DFT results

Within HSE06+D3, SrBi2O4 [#166] (remark: without LO-TO splitting) is found to have a highest optical phonon frequency at Γ of 718 1/cm. Within DFT-PBEsol, SrPd2Sn [#166] is found to have a magnetic moment of 0.0 μ_B/atom. MgNiP2O7 [#5] was studied in r2SCAN+U, with HSE06's ε∞, where its max. Gamma-point phonon frequency (incl. LO/TO splitting) equals 1242 1/cm. Zr2BeAl3 [#194] was studied in anisotropic Eliashberg theory in r2SCAN, where its anisotropic Eliashberg Tc (r2SCAN) equals 0.0 K. Mn3Bi2Sb [#194] was studied in DFT-r2SCAN, where its G equals 28 GPa and its Young modulus equals 70 GPa. Within Boltzmann equation in the hybrid HSE06, B3 magnesium selenide (temperature: 300) is found to have a mean phonon thermal conductivity at room temperature from Boltzmann transport with the HSE06 hybrid functional of 25.49 W/(m·K), a κL along the lowest-κ direction at room temperature (HSE06, BTE) of 25.49 W/(m·K), a κL anisotropy (max/min) at room temperature from the HSE06 phonon BTE of 1.00, an average phonon broadening relative to mode frequency at room temperature from the BTE with the HSE06 hybrid functional of 0.78 % and a κC/(κP + κC) at room temperature (phonon BTE, HSE06) of 0.68 %. CsFe3Te3 [#147] was studied in r2SCAN+rVV10, where its mean atomic volume equals 28 Å³/atom. KBaHgAs [#216] was studied in r2SCAN+rVV10, where its calculated density equals 5.99 g/cm^3, its decomposition energy (negative if stable) equals 40 meV/atom and its E_coh equals 2.52 eV/atom. Within r2SCAN+rVV10, Sn3As2Te [#164] is found to have a mean atomic volume of 26 Å³/atom. Within r2SCAN+rVV10, tetragonal scheelite bismuth orthovanadate is found to have a mean atomic volume of 13 Å³/atom. In experiments on BiVO4 (Pbcn), the volume is 13.51 Å³/atom (diffraction). The (110) surface of cubic perovskite BaNbO3 [Pm-3m] was studied in DFT-r2SCAN, where its work function φ equals 3.0 eV. a (11-20)-oriented ordered RbNaSnSbBr0.5Cl0.5 surface [#160] was studied in r2SCAN+rVV10, where its ionization energy equals 3.8 eV. PdPb [#194] was studied in DFT-r2SCAN, where its calculated density equals 11.83 g/cm^3, its decomposition energy (negative if stable) equals -14 meV/atom, its E_coh equals 3.75 eV/atom and its DOS at EF equals 0.51 per eV per atom. Bi2NiO6 [#60] was studied in DFT-r2SCAN, where its bulk elastic modulus equals 151 GPa. LiZnSiB6 [#64] was studied in DFT-r2SCAN, where its enthalpy of formation equals -0.1 eV/atom. Within r2SCAN+rVV10, Cu2TiSe3 [Pmmn] (temperature: 300) is found to have a phonon thermal conductivity κph in the direction where it is highest, from the Boltzmann equation with r2SCAN at room temperature of 4.11 W/(m·K), a mean κ_lat at room temperature with no phonon–isotope scattering (r2SCAN phonon BTE) of 2.88 W/(m·K), a four-phonon contribution to the total scattering rate of heat-carrying phonons at room temperature (BTE, r2SCAN) of 12.1 %, a phonon MFP at 50% of cumulative κL at room temperature from the Boltzmann transport equation with r2SCAN of 34.6 nm, an a-axis lattice thermal conductivity at room temperature (r2SCAN, phonon BTE) of 4.11 W/(m·K) and a lattice thermal conductivity along the b axis at room temperature (BTE, r2SCAN) of 3.38 W/(m·K). NaInGeO4 [#62] (carriers: electrons) was studied in DFT-HSE06, where its HSE06 electron effective mass along the lightest direction equals 0.31 m_0, its HSE06 conduction-band effective mass in the heavy-mass direction equals 0.35 m_0, its n-type DOS effective mass md* at the HSE06 level equals 0.33 m_0, its assured m*_DOS,e (HSE06) equals 0.33 m_0, its n-type Fermi surface complexity factor Nv*K* from HSE06 equals 1 and its assured Fermi surface complexity factor for electrons from HSE06 equals 1. dimagnesium plumbide [#225] (temperature: 300) was studied in Boltzmann equation in PET-MAD, on a structure that the potential relaxed and DFT didn't, where its off-diagonal share of the lattice thermal conductivity at room temperature in an MLIP-based BTE calculation equals 2.46 %, its 4ph share of the total scattering rate of heat-carrying phonons at room temperature (phonon BTE with an ML potential) equals 14.0 %, its thermal-conductivity-weighted median phonon mean free path at room temperature from the BTE with a machine-learning interatomic potential equals 29.3 nm, its phonon thermal conductivity along a at room temperature from the BTE with MLIP force constants equals 6.38 W/(m·K), its lattice thermal conductivity along the b axis at room temperature from the Boltzmann transport equation with a machine-learning potential equals 6.38 W/(m·K) and its c-axis lattice thermal conductivity at room temperature from the Boltzmann transport equation with a machine-learned potential equals 6.38 W/(m·K). W12Si23Bi4As [P4/nmm] was studied in DFT-r2SCAN, where its mean atomic volume equals 16 Å³/atom. Ge3P4 [#215] (carriers: holes, per-atom: 0.1) was studied in DFT-r2SCAN, where its r2SCAN Tc for p-type doping of 0.1 holes per atom equals 3.7 K, its superconducting Tc from an anisotropic r2SCAN calculation at a hole concentration of 0.1 per atom equals 4.0 K, its EPC constant λ at a p-type doping level of 0.1 holes/atom (r2SCAN) equals 0.64 and its logarithmic average phonon frequency ω_log at 0.1 holes per atom in r2SCAN equals 13.7 meV. CuSiTe2 [#156] was studied in DFT-r2SCAN, where its calculated density equals 5.97 g/cm^3, its decomposition energy (negative if stable) equals 201 meV/atom, its E_coh equals 3.20 eV/atom and its DOS at EF equals 0.35 per eV per atom. Within DFT-r2SCAN, TlAlP2 [#122] is found to have a bulk elastic modulus of 72 GPa. WNiB [P-62m] was studied in DFT-r2SCAN, where its mean atomic volume equals 10 Å³/atom. Within HSE06, of the electrons alone, at long wavelengths, MoB2O6 [#5] is found to have an index of refraction of 1.555 and an optical birefringence of 0.174.